Computed values

Within vdW-DF3-opt2, spinel germanium nitride is found to have an isotropic shear modulus of 163 GPa, an isotropic Young's modulus of 393 GPa, an isotropic Poisson's ratio of 0.203, an elastic constant C11 of 361 GPa, an elastic constant C12 of 151 GPa and an elastic constant C13 of 151 GPa. When it is measured, the shear modulus is 188 GPa (laser ultrasonics).
Within rVV10, zinc-blende ZnS is found to have an isotropic shear modulus of 32.1 GPa, an isotropic Young's modulus of 83.5 GPa, an isotropic Poisson's ratio of 0.302, an elastic constant C11 of 96.3 GPa, an elastic constant C12 of 57.5 GPa and an elastic constant C13 of 57.5 GPa. In experiments on it, the shear modulus is 33 GPa (cubic, polycrystal, 293 K), the Young's modulus is 75 GPa (zincblende), the Poisson's ratio is 0.318 (isotropic average of measured elastic constants), the C11 is 107.9 GPa (cubic, single crystal, 298 K) and the C12 is 64.4 GPa (zincblende).
Within r2SCAN+D3, PtTe (space group R$\bar{3}$m, no. 166) is found to have a longitudinal speed of sound of 3.04 km/s, a transverse speed of sound of 1.58 km/s and a Debye temperature of 181 K.
CdBi$_2$S$_4$ (space group C2/m, no. 12) was studied in r2SCAN+rVV10, where its cohesive energy equals 3.23 eV per atom.
Au$_3$Ho (space group Pmmn, no. 59) was studied in vdW-DF2, where its lattice constant a equals 5.159 Å, its lattice constant b equals 6.633 Å and its lattice constant c equals 5.268 Å. When Au3Ho (Pmmn) is measured, a = 4.966, b = 6.06, c = 5.086 Å (diffraction, on the paper's own axes).
Within PBEsol+U, FeBr$_2$ (iron(II) bromide) (space group P$\bar{3}$m1, no. 164) (remark: of the electrons alone, at long wavelengths, on the crystal relaxed again in that, with a U of 3.5 eV on Fe) is found to have a refractive index of 2.03 and a birefringence of 0.294.
α-CsCl (space group Pm-3m) was studied in DFT (LDA) (remark: of the electrons alone, at long wavelengths), where its refractive index equals 1.78 and its birefringence equals 0.000. In the lab, CsCl (Pm-3m) shows a refractive index of 1.642 (8-coordinated Cs, at 589 nm).
Within revPBE, Ru$_3$Ba$_4$O$_{10}$ (space group Cmce, no. 64) is found to have a bulk modulus of 88 GPa. When it is measured, the bulk modulus is 113.3 GPa (X-ray diffraction to 5.4 GPa).
Within BLYP, aragonite-type lead carbonate is found to have a volume of 14.7 Å³/atom. When it is measured, the volume is 13.50 Å³/atom (diffraction).
Within DFT-r2SCAN, CeSi (cerium monosilicide) (space group Pnma, no. 62) is found to have a cohesive energy of 5.06 eV per atom.
eulytine (bismuth orthosilicate) was studied in DFT-r2SCAN, where its elastic constant C33 equals 144 GPa, its elastic constant C44 equals 53.5 GPa and its elastic constant C66 equals 53.5 GPa.
YSi$_2$ (yttrium disilicide) (space group P6/mmm, no. 191) was studied in MS2, where its energy of formation equals -0.43 eV/atom.
IrSe$_2$ (iridium diselenide) (space group Pnma, no. 62) was studied in HSE06+D3, where its volume equals 18.7 Å³/atom. Measurements on it find a volume of 19.35 Å³/atom (diffraction).
Within vdW-DF-cx, rock-salt lanthanum monosulfide (remark: the same as its TO mode, since it is a metal in this method) is found to have a LO phonon at Γ of 270 cm⁻¹.
AlZrNi$_2$ (space group Fm$\bar{3}$m, no. 225) was studied in revPBE, where its energy of formation equals -0.60 eV/atom.
Within DFT-HSE06, RbAuCl$_4$ (rubidium tetrachloroaurate) (space group C2/c, no. 15) is found to have a lattice constant a of 12.629 Å, a lattice constant b of 6.004 Å, a lattice constant c of 10.376 Å and a cell angle β of 102.03 degrees. In the lab, RbAuCl4 (C2/c) shows b = 5.902 Å (crystal structure determination, on the paper's own axes).
Cs$_2$AgBiBr$_6$ (cesium silver bismuth bromide) (space group Fm$\bar{3}$m, no. 225) (using the r2SCAN-rVV10 relaxed structure) was studied in evGW0, where its calculated band gap equals 2.82 eV. Experiment gives it a band gap of 2.02 eV.
Sn$_3$Hf$_5$ (space group P6$_3$/mcm, no. 193) (structure from r2SCAN relaxation) was studied in RPA (remark: from white Sn), where its energy of formation equals -0.43 eV/atom.
Within DFT-HSE06, Na2MoO4 (space group Fd-3m) is found to have a lattice constant a of 9.131 Å. In experiments on Na2MoO4 (Fd-3m), a = 9.108 Å (298 K).
Within HSE06 with spin-orbit coupling, orthorhombic palladium diselenide (using the r2SCAN-rVV10 relaxed structure) is found to have a calculated least direct gap of 1.24 eV.
langasite-type CTGS was studied in RPBE, where its electronic permittivity equals 3.45.
Within DFT-PBEsol, body-centered orthorhombic beryllium hydride is found to have a lattice constant a of 3.993 Å, a lattice constant b of 8.753 Å and a lattice constant c of 7.540 Å. As measured, it has a = 4.16, b = 9.082, c = 7.707 Å (diffraction, on the paper's own axes).
NbTbBa$_2$O$_6$ (space group I4/m, no. 87) was studied in B3LYP (remark: 4f levels left out), where its calculated least direct gap equals 4.91 eV.
Within r2SCAN0, YbVO$_4$ (ytterbium orthovanadate) (space group I4$_1$/amd, no. 141) is found to have a spin moment of Yb of 1.00 μB.